DFT results

1. FeCo2NiB2 (Cm, No. 8): DFT (PBEsol) mass density 8.287 g/cc, average nearest-neighbor distance 2.101 Å, a-axis lattice constant 6.929 Å, unit-cell parameter b 4.172 Å, lattice parameter c 4.938 Å, interaxial angle β in the conventional cell 134.5 degrees
2. Na2MgSn (P6_3/mmc, No. 194): DFT (PBE) volume 28.4 Å³ per atom; vs expt.: volume = 27.85 Å³/atom (293 K, diffraction)
3. Mg2ZnCl6, S substituting for Cl (next to 1 Mg and 2 Zn) in a sheet, 1 in 18: DFT (PBE) a-axis lattice constant 3.647 Å, unit-cell parameter b 19.09 Å, separation of the outermost nuclei along the surface normal 2.833 Å, average distance from the dopant site to its 3 nearest neighbors 2.424 Å, relative variation of the area per atom 1.270 %
4. Se5S (C2, No. 5): PBE+D3(BJ) volume 24.2 Å³ per atom